Computed values

| formula | symmetry | system | experimental value | method | remark | result |
|---|---|---|---|---|---|---|
| MoO(PO4) | No. 9 | (110) slab | - | r2SCAN+U | may be polar | surface energy 0.6 J m-2 |
| A15 V3Ir | - | (100) slab | - | r2SCAN+rVV10 | - | surface energy 3.5 J m-2 |
| BaPd3Ga2 | No. 191 | - | - | r²SCAN | - | theoretical density 8.56 g/cm3; ΔE vs. competing phases -53 meV atom⁻¹; cohesive energy 4.11 eV atom⁻¹; N(EF) 0.22 per eV per atom |
| B1 scandium phosphide | - | - | formation enthalpy = -343 kJ/mol (298 K, Knudsen effusion at 1767-2209 K) | r2SCAN+rVV10 | - | formation energy -1.7 eV atom⁻¹ |
| TiSn7O16 | No. 71 | F_i defect | - | r2SCAN, against HSE06's band edges | - | donor ionisation energy (EC − ED) 1.29 eV; acceptor charge transition level referenced to the VBM 2.10 eV; ionisation energy of the defect's deepest level with respect to the closer band edge 1.29 eV |
| body-centered cubic yttrium | - | (100) slab | Y (P63/mmc): work function = 3.1 eV (photoelectric measurement) | r2SCAN+rVV10 | - | work function 2.9 eV |
| naldrettite (Pd2Sb) | - | (150) slab | - | r²SCAN | - | surface energy 0.9 J m-2 |
| Cu23Ag24P | No. 99 | no spin | - | r²SCAN | - | theoretical density 9.78 g/cm3; cohesive energy 3.33 eV atom⁻¹; N(EF) 0.246 per eV per atom |